Computed values

Compound & Symmetry & System & Functional & Remark & Result & measured \\
\hline
ZrAgAl & P-62m & (10-10) surface, 17.6 Å film & r²SCAN+SOC & doubtful: it includes the strain energy of another functional's geometry & γ_surf 1.89 J m-2 & - \\
(10-10)-oriented rhombohedral LaAg2Zn surface & R-3m & 7.9 Å film & PET-OMAD-S (machine-learned potential) & - & γ_surf 0.69 J m-2 & - \\
cubic PdSe2 & Pa-3 & - & SevenNet-l3i5 (machine-learned potential) & - & cell volume per atom 20.5 Å^3/atom & PdSe2 (Pbca): volume = 21.20 Å³/atom (diffraction) \\
orthorhombic BeZnSe2 & Pna2_1 & substitutional chlorine on the selenium site (Cl_Se) (site 1 of 2), 1 in 16 & DFT-r2SCAN & - & energy of substitution 1.75 eV & - \\
monoclinic BiSb3S6 & P2_1/m & substitutional zinc on the antimony site (Zn_Sb) (site 1 of 3), 1 in 12 & DFT-HSE06 & doubtful: it includes the strain energy of another functional's geometry & energy of substitution -0.04 eV & - \\
(001)-oriented monoclinic Y4CoPd surface & C2/c & 10.2 Å film & r²SCAN+rVV10 & - & work function 3.05 eV & - \\
RhAl3S6 & R-3 & (11-20) surface, 9.0 Å film & DFT-HSE06 & - & theoretical min. direct gap 1.542 eV & - \\
InGaP2 & P1 & Ru substituting for Ga (site 1 of 2), 1 in 8 & DFT-HSE06 & doubtful: a hybrid seldom loses a moment, so this one has probably kept a false state from its start & theoretical maximum gap around the Fermi energy 0.708 eV; theoretical energy gap between occupied and unoccupied states 0.000 eV; total spin magnetic moment of the cell 0.000 μB; largest single-site spin moment (m_max) 0.000 μB & undoped InGaP2 (phase not stated): band gap = 1.86 eV (lattice-matched to GaAs; varies with ordering) \\
monoclinic BaAgSbSe3 & P2_1/m & substitutional lead on the antimony site (Pb_Sb), 1 in 4 & DFT (LDA) & doubtful: it includes the strain energy of another functional's geometry & energy of substitution 0.03 eV & - \\
tetragonal Ba4IrRh3Sb4F4 & I-42m & - & PBEsol+DMFT & - & theoretical energy band gap 0.00 eV & - \\
triclinic AuTeH & P-1 & - & r²SCAN+D3(BJ) & - & DOS within ~0.4 eV of E_F 0.106 states/eV per atom & - \\
orthorhombic MoPt5 & Cmmm & - & MACE-MPA-0 (machine-learned potential) & - & bulk modulus B_0 262 GPa & - \\
(110)-oriented monoclinic Rb3As2 surface & C2/c & 12.6 Å film & DFT-PBEsol & - & DOS within ~0.2 eV of E_F 0.921 states/eV per atom & - \\
(11-20)-oriented wurtsalt ZnZrN2 surface & - & 8.2 Å film & PET-MAD-S 1.6 (machine-learned potential) & - & γ_surf 1.65 J m-2 & - \\
Tl2Cu2HfSe4 & C2/m & (010) surface, 7.7 Å film & DFT-HSE06 & - & electron affinity 3.77 eV & - \\
MnBSi & P21/m & (010) surface, 5.7 Å film & PBEsol+DMFT & - & largest long-lived d-shell local moment in the paramagnetic state 1.111 μB; largest unscreened (instantaneous) d-shell local moment 2.221 μB; quasiparticle mass renormalization 1.825 & - \\
Sn2S3 & - & two-dimensional (2D) nanosheet & r²SCAN+D3(BJ) & - & electron affinity 4.58 eV & - \\
triclinic HgTeO3 & P-1 & substitutional gallium on the mercury site (Ga_Hg) (5-fold site), 1 in 8 & DFT-PBEsol & doubtful: two programs disagree under PBEsol & energy of substitution -1.91 eV & - \\
Fe3Co3Ni & I4mm & (110) surface, 5.2 Å film & DFT-PBEsol & - & DOS within ~0.2 eV of E_F 1.154 states/eV per atom; spin polarization P close to the Fermi level -63.96 %; largest single-site spin moment (m_max) 2.916 μB & - \\
(010)-oriented monoclinic Sr2GeNAs surface & P2_1/m & 5.9 Å film & DFT-r2SCAN & - & γ_surf 0.56 J m-2 & - \\
tetragonal In6P2As3Sb & P-4m2 & neutral indium on the arsenic site (In_As) (site 2 of 2), 24-atom cell, from the pure elements & PET-OMat-S (machine-learned potential) & - & formation enthalpy 1.89 eV & - \\
orthorhombic Sc2ZrO & Cmmm & - & r²SCAN-L & - & DOS within ~0.2 eV of E_F 0.933 states/eV per atom; Fermi velocity averaged over the Fermi surface 2.850 10⁵ m/s & - \\
YSc4GaN6 & P2/m & C substituting for N (site 4 of 4), 1 in 12 & DFT-r2SCAN & - & energy of substitution 4.15 eV & - \\
monoclinic Ca2GaAl2 & C2/m & substitutional tin on the gallium site (Sn_Ga), 1 in 6 & r²SCAN+rVV10 & - & energy of substitution -0.04 eV & - \\
(10-10)-oriented rhombohedral Pb2Sn2SeTe3 surface & R-3m & 6.4 Å film & PET-OMat-S (machine-learned potential) & - & γ_surf 0.29 J m-2 & - \\
tetragonal CuHfP2 & P4/nmm & substitutional zinc on the copper site (Zn_Cu), 1 in 8 & DFT-PBEsol & - & DOS within ~0.4 eV of E_F 0.305 states/eV per atom & - \\
Mg3Y3Ir2Au & P-62m & (10-10) surface, 12.7 Å film & optB88-vdW & - & work function 3.10 eV & - \\
hexagonal V3AlC2 & P6_3/mmc & substitutional nitrogen on the carbon site (N_C), 1 in 16 & SOGGA & - & DOS within ~0.4 eV of E_F 0.500 states/eV per atom & - \\
(100)-oriented tetragonal UCuBi2 surface & P4/nmm & 6.8 Å film & DFT-r2SCAN & not the ground state & theoretical energy band gap 0.00 eV & - \\
orthorhombic SiSe2 & - & substitutional tungsten on the silicon site (W_Si), 1 in 16 & rVV10 & - & energy of substitution 2.09 eV & - \\
tetragonal Ta2Sn & I4/mmm & - & EV93 & - & DOS within ~0.4 eV of E_F 0.483 states/eV per atom & - \\
NbCrN & P4/nmm & Pb substituting for Nb, 1 in 8 & r²SCAN+SOC & - & energy of substitution 6.93 eV & - \\